B4PF9 (Pnma): calculated and measured properties

Volume: calculated: DFT-r2SCAN 14.97 Å³/atom | lab: 15.94 Å³/atom (diffraction)